In the lab, Mn2SiO4 (Pnma) shows a = 10.6, b = 6.258, c = 4.903 Å (diffraction, on the paper's own axes).
Task: estimate the MS2 result for orthorhombic manganese orthosilicate (space group Pnma).
Answer: lattice parameter a 10.524 Å, b-axis length 6.250 Å and c-axis lattice parameter 4.884 Å

Task: estimate the PBE result for ErSi2 (space group P6/mmm).
Answer: V/N 18.8 A^3/atom

Q: What does vdW-DF2 give for L12 ZrRh3 (space group Pm-3m)?
A: The c33 is 256 GPa, the c44 is 109 GPa and the c66 is 109 GPa.

As measured, Cr2O3 (R-3c) has an ordered moment of 2.8 μB (corundum, for Cr, neutron diffraction).
Q: What does PBEsol give for α-chromia?
A: The μ_spin(Cr) is 2.11 μ_B.

Experiment gives Cs2HfF6 (P-3m1) a volume of 19.65 Å³/atom (diffraction).
Task: estimate the PBE result for trigonal cesium hexafluorohafnate (space group P-3m1).
Answer: V/N 21.1 A^3/atom

Experimentally, CaMg2 (P63/mmc) has a formation enthalpy of -40.2 kJ/mol, or -0.139 eV/atom (Laves phase, 298 K, Sn solution calorimetry).
Task: estimate the LDA result for C14 CaMg2.
Answer: E_form -0.13 eV per atom

Experimentally, ZnSnAs2 (I-42d) has a = 5.851, c = 11.703 Å (experimental value quoted from earlier work).
Task: estimate the PBE+D3 result for chalcopyrite zinc tin arsenide.
Answer: lattice parameter a 5.857 Å and c-axis lattice parameter 11.766 Å

Experiment gives InTaO4 (P2/c) a bulk modulus of 179 GPa (wolframite).
Q: What does vdW-DF3-opt2 give for wolframite indium tantalate?
A: The K0 is 176 GPa.

Task: estimate the vdW-DF3-opt2 result for Y5Si3 (space group P63/mcm).
Answer: V/N 24.2 A^3/atom

When Co2TiGa (Fm-3m) is measured, the net moment is 0.188 μB/atom.
Q: What does LAK give for Co2TiGa (space group Fm-3m) (remark: in its own antiferromagnetic order)?
A: The magnetization M is 0.00 Bohr magnetons per atom.

As measured, Li2GeO3 (Cmc21) has a static permittivity of 9.5 (single crystal, SAW substrate).
Task: estimate the HSEsol result for orthorhombic lithium metagermanate (space group Cmc21).
Answer: ε(0) 6.4

As measured, ZrSiO4 (I41/amd) has a band gap of 7.1 eV (estimate from synchrotron-excited luminescence spectra).
Task: estimate the G₀W₀@HSE06 result for tetragonal zirconium silicate (space group I41/amd) (structure from r2SCAN relaxation).
Answer: calculated Eg 7.77 eV

Q: What does PBE give for monoclinic Li3NiCoMnO6 (space group C2)?
A: The μ_spin(Ni) is 1.49 μ_B and the μ_spin(Mn) is 2.43 μ_B.

In experiments on GeI2 (P-3m1), the band gap is 2.59 eV (optical measurement).
Q: What does QSGW give for CdI2-type germanium diiodide (space group P-3m1) (geometry: r2SCAN-rVV10)?
A: The calculated Eg is 3.13 eV.

Task: estimate the revPBE+D3 result for vacancy-ordered double perovskite cesium tin(IV) iodide.
Answer: E_form -0.93 eV per atom

Q: What does revPBE+D3 give for orthorhombic molybdenum borocarbide (space group Cmcm)?
A: The c33 is 610 GPa, the c44 is 190 GPa and the c66 is 195 GPa.